First-principles data

Formula & Space group & Case & Theory & Volume [Å³/atom] & observed \\
\hline
ReFeAs & P-62m, hexagonal & 10 GPa & PBE & 13 & - \\
CrN & P-6m2, hexagonal & (11-20) in-plane biaxial strain of -2.4% & AM05 & 8 & unstrained CrN (Fm-3m): volume 8.92 Å³/atom (diffraction) \\
MoWN$_{2}$ & P-3m1, trigonal & - & PET-OMAD-S (machine-learned potential) & 10 & - \\
SnPbSe$_{2}$ & P4/mmm, tetragonal & - & LDA & 26 & - \\
Pb3SnTe4 & Cmmm & - & r2SCAN & 34 & - \\
Hg$_{2}$SeTe & P3m1, trigonal & - & PBE & 34 & - \\
BaTiO$_{3}$ & Amm2, orthorhombic & - & MACE-MPA-0+D3(BJ) (machine-learned potential) & 13 & volume 12.87 Å³/atom (diffraction) \\
TbCoCd$_{4}$ & P-62m, hexagonal & - & PBE & 21 & - \\
PtSeTe & P3m1, trigonal & - & LDA & 22 & - \\
ScCu$_{2}$InO$_{4}$ & C2/m, monoclinic & (010) in-plane biaxial strain of -3% & LDA & 13 & - \\
In$_{2}$Ga$_{3}$AlSb$_{6}$ & Pmm2, orthorhombic & (100) in-plane biaxial strain of +2.4% & PBEsol & 32 & - \\
Sn$_{4}$S$_{2}$Se$_{3}$Te$_{3}$ & P3m1, trigonal & - & r2SCAN+D3(BJ) & 28 & - \\
orthorhombic perovskite MgGeO$_{3}$ & - & uniaxial strain ε = -1.5% along [001] & rigid-ion Morse (force field) & 9 & unstrained MgGeO3 (C2/c): volume 10.88 Å³/atom (293 K, diffraction) \\
TaVO$_{5}$ & I4mm, tetragonal & - & PET-OMAD-S+D3(BJ) (machine-learned potential) & 17 & TaVO5 (Pnma): volume 16.19 Å³/atom (diffraction) \\
Mn$_{2}$CoNi & Pmmm, orthorhombic & (001) in-plane biaxial strain of -1.5% & MEAM (force field) & 11 & - \\
Sc$_{3}$YGa$_{2}$N$_{6}$ & Cm, monoclinic & - & PBEsol & 13 & - \\